Compound & Symmetry & System & Method & Result & experiment \\
\hline
Li$_{2}$GaBS$_{4}$ & I-4 & - & SCAN+rVV10 & computed direct band gap 3.394 eV & - \\
ordered Ga$_{0.4}$Al$_{0.6}$N & R3m & - & rev-vdW-DF2 & computed direct band gap 2.727 eV & Ga0.4Al0.6N (alloy, wurtzite, P63mc): band gap 4.72 eV (film, 295 K, optical transmission) \\
AgGaS2 & I-42d & on the lattice of AgInS2 & TPSSh & computed direct band gap 1.564 eV & unstrained AgGaS2 (I-42d): band gap 2.67 eV (powder, UV-visible diffuse reflectance) \\
CsCaP & P4/nmm & +1% biaxial strain in the (001) plane, other dimensions held & PBEsol+SOC & computed direct band gap 1.793 eV & - \\
NbPO5 & P4/nmm & +0.8% biaxial strain in the (100) plane & MS1 & computed direct band gap 3.966 eV & - \\
K$_{2}$MgGeSe$_{4}$ & I-42m & (110) biaxial strain, ε$_{∥}$ = +3.6%, ε$_{⊥}$ = 0 & r2SCAN+D3(BJ) & computed direct band gap 2.371 eV & - \\
wurtzite ZnO & P63mc & +6.75% shear strain between [0001] and [1-100] & DFT-HSE06 & computed direct band gap 2.437 eV & unstrained ZnO (P63mc): band gap 3.2 eV (300 K) \\
MgNaAgSnS$_{4}$ & I-4 & +1.6% strain applied along the [001] axis & DD-RSH-CAM & computed direct band gap 3.348 eV & - \\
K$_{2}$HfH$_{6}$ & P-62m & under biaxial strain of +0.5% in the (0001) plane & DFT-HSE06 & computed direct band gap 5.254 eV & - \\
CdB2PbO6 & R-3 & - & DFT-HSE06 & computed direct band gap 3.544 eV; directionally averaged hole effective mass (harmonic mean) 1.442 m_e; G$_{H}$ 53.00 GPa; modulus of elasticity (Hill average) 140.4 GPa; single-crystal elastic constant C11 258.3 GPa; single-crystal elastic constant C12 116.8 GPa & - \\
LiSrSb & P-6m2 & - & rSCAN & computed direct band gap 1.366 eV & - \\
iodine monobromide & Cmcm & fixed ICl cell & HSE06+D3 & computed direct band gap 2.735 eV & - \\
Si$_{6}$CSn$_{2}$Ge$_{3}$ & C2 & under biaxial strain of -1.6% in the (001) plane & HISS & computed direct band gap 0.719 eV; E$_{strain}$ 6.786 meV per atom; half-trace of the in-plane stress tensor (compression negative) -3.416 GPa & - \\
KCdSbI$_{5}$Br & P1 & - & DFT-HSE06 & computed direct band gap 3.180 eV & - \\
HfO2 & P42/nmc & at 5 GPa & vdW-DF3-opt1 & computed direct band gap 4.741 eV & HfO2 (monoclinic, P21/c) at ambient pressure: smallest direct gap 5.61 eV (powder, 300 K, diffuse reflectance) \\
AlHI & Immm & on the lattice of InHI & DFT-HSE06 & computed direct band gap 2.114 eV & - \\